Q: What does mBJ give for RbLiTa2O6 in Amm2, No. 38 ((001) biaxial strain, ε_∥ = -3%, ε_⊥ = 0)?
A: The theoretical minimum vertical band gap is 4.360 eV.

Q: What does DFT (LDA) give for a two-dimensional structure of AuHO2 (uniaxial strain of -1.5% parallel to the shortest primitive vector)?
A: The theoretical minimum vertical band gap is 1.766 eV.

Q: What does HSE06@PBE give for double perovskite Cs2AgInF6 in Fm-3m?
A: The theoretical minimum vertical band gap is 3.973 eV.

Task: estimate the GLLB-SC result for tin(II) sulfide in Pnma, No. 62 (+2% [001] uniaxial strain).
Answer: theoretical minimum vertical band gap 1.398 eV
In experiments on unstrained SnS (orthorhombic layered, Pnma), the smallest direct gap is 1.33 eV (single crystal, 300 K, spectroscopic ellipsometry).

Task: estimate the HSE06@PBE result for ordered Mg0.375Zn0.625S in Pm, No. 6 (+1% isotropic strain within the (100) plane).
Answer: theoretical minimum vertical band gap 3.442 eV

Q: What does DFT-HSE06 give for rock-salt calcium sulphide in Fm-3m, No. 225?
A: The theoretical minimum vertical band gap is 4.350 eV.
In experiments on it, the smallest direct gap is 5.34 eV (NaCl type, single crystal, 2 K, direct gap at X point).

Task: estimate the BLYP result for ordered Hf0.75Zr0.25O2 in Amm2, No. 38 (+2% [001] uniaxial strain).
Answer: theoretical minimum vertical band gap 4.346 eV

Task: estimate the HSE06@PBE result for ordered Ge0.5Si0.5C in P3m1, No. 156.
Answer: theoretical minimum vertical band gap 4.257 eV

Task: estimate the HSE06@PBE result for a two-dimensional structure of arsenic(III) iodide (biaxially strained in plane by +1%).
Answer: theoretical minimum vertical band gap 2.968 eV

Task: estimate the HSE06@PBE result for rutile germanium oxide ((110) biaxial strain, ε_∥ = +2.25%, ε_⊥ = 0).
Answer: theoretical minimum vertical band gap 2.302 eV
When unstrained GeO2 (rutile, P42/mnm) is measured, the band gap is 4.68 eV.

Q: What does LAK give for PbAl2TiO6 in Imm2, No. 44?
A: The theoretical minimum vertical band gap is 2.103 eV.

Task: estimate the r2SCAN+rVV10 result for MoSeTe in P-6m2, No. 187.
Answer: theoretical minimum vertical band gap 0.550 eV

Task: estimate the HSE06@PBE result for a sheet of SnO (-0.8% biaxial strain in its plane).
Answer: theoretical minimum vertical band gap 3.622 eV

Task: estimate the DFT-PBEsol result for BiAlS3 in R3c, No. 161.
Answer: theoretical minimum vertical band gap 1.748 eV

Task: estimate the mBJ result for 15R-SiC in R3m (-0.5% biaxial strain in the (0001) plane).
Answer: theoretical minimum vertical band gap 4.240 eV
Experiment gives unstrained SiC (3C, F-43m) a smallest direct gap of 5.8 eV (X5v-X1c critical point transition, assigned with band calculation, reflectivity).

Task: estimate the DFT-PBE result for cubic lead titanium oxide in Pm-3m, No. 221 (at 4 GPa).
Answer: theoretical minimum vertical band gap 1.644 eV

Q: What does PBE0 give for Zn6SSe5 in Cm?
A: The theoretical minimum vertical band gap is 3.057 eV.

Task: estimate the WC result for CdPbS2 in P-4m2, No. 115.
Answer: theoretical minimum vertical band gap 1.268 eV

Task: estimate the PBE0@PBE result for HfS2 in P42/nmc.
Answer: theoretical minimum vertical band gap 2.287 eV

Q: What does HSE06@PBE give for ordered Al0.5Ga1.5O3 in Cm, No. 8 (+0.75% isotropic strain within the (001) plane)?
A: The theoretical minimum vertical band gap is 4.419 eV.
In the lab, Al0.5Ga1.5O3 (alloy, monoclinic beta, C2/m) shows a band gap of 5.15 eV (film, XPS energy loss onset).

Q: What does GW (G₀W₀@PBE) give for ordered Si0.875Ge0.125 in P-43m, No. 215?
A: The theoretical minimum vertical band gap is 0.891 eV.

Q: What does HSE06@PBE give for ordered CdTe0.75Se0.25 in P-43m, No. 215 (+1.5% isotropic strain within the (111) plane)?
A: The theoretical minimum vertical band gap is 1.268 eV.

Q: What does DFT-r2SCAN give for lithium metathiogermanate in Cmc21, No. 36?
A: The theoretical minimum vertical band gap is 3.031 eV.

Q: What does PBE+D3(BJ) give for BiSbAs2O10 in P-1, No. 2 (+2% isotropic strain within the (100) plane)?
A: The theoretical minimum vertical band gap is 0.945 eV.